Calculated properties

## AlGa₂P₂As [I-4m2]
SCAN results
formation enthalpy: -0.5 eV/atom

## BiScS₂ [C2/c], uniaxial [010] strain of -1.6%
DFT-HSE06 results
calculated E_gap: 0.0 eV

## AuRbSeO₂ [C2/c]
DFT-r2SCAN results
formation enthalpy: -0.7 eV/atom

## BiAuTe₂ [R-3m], fixed InBiTe₂ cell
DFT-r2SCAN results
DOS within ~0.2 eV of EF: 0.396 states/eV per atom
average Fermi velocity: 6.038 10⁵ m/s

## SnNiLuLi [F-43m], -2% isotropic strain within the (001) plane
OFR2 results
mean atomic volume: 16 Å3/atom

## GaAlB2P4 [Amm2], -3% biaxial strain in the (001) plane
DFT-HSE06 results
calculated Eg^dir: 1.451 eV
E_strain: 21.62 meV per atom
mean in-plane stress σ∥ (positive = tensile): -7.684 GPa

## CuZn₂Pt [Cmmm]
MS2 results
formation enthalpy: -0.3 eV/atom

## Fe3PdC [Pm-3m]
rVV10 results
mean atomic volume: 11 Å3/atom

## Pd₆MgY [P4/mmm], fixed CaMgPd₆ cell
DFT (LDA) results
DOS within ~0.2 eV of EF: 0.897 states/eV per atom

## MoZnO₄ [I4₁/a]
TM results
mean atomic volume: 11 Å3/atom
expt.: MoZnO4 (P-1): volume 14.27 Å³/atom (diffraction)

## VPd [Pm-3m]
DFT-HSE06 results
calculated E_gap: 0.0 eV

## wurtzite CdS [P63mc], +2% uniaxial strain along [0001], other dimensions held
AM05 results
remark: doubtful
static dielectric constant κ: 10
expt.: unstrained CdS (P63mc): static permittivity 9.5 (298 K)

## Sc2O2S [P-3m1]
DFT-PBEsol results
lowest zone-center optical phonon frequency (negative if imaginary): 194.3 cm-1
average high-frequency dielectric constant: 6.465
mean phonon thermal conductivity κph at a temperature of 300 K: 15.54 W/(m K)
κ_lat ⊥ c at 300 K: 17.28 W/(m K)
c-axis phonon thermal conductivity κph at T = 300 K: 12.06 W/(m K)
κl,avg (300 K, no isotope scattering): 15.70 W/(m K)

## Sn₃Si₄C₃ [R3m]
DFT-PBEsol results
C33: 208.7 GPa
C44: 6.97 GPa
Poisson's ratio from the Hill-averaged bulk and shear moduli: 0.387

## OF₂ [I4₁/amd]
HISS results
calculated E_gap: 7.3 eV

## NaCl-type GaTe, uniaxial [111] strain of -2%
PET-OMat-S (machine-learned potential) results
lowest zone-center optical phonon frequency (negative if imaginary): 72.70 cm-1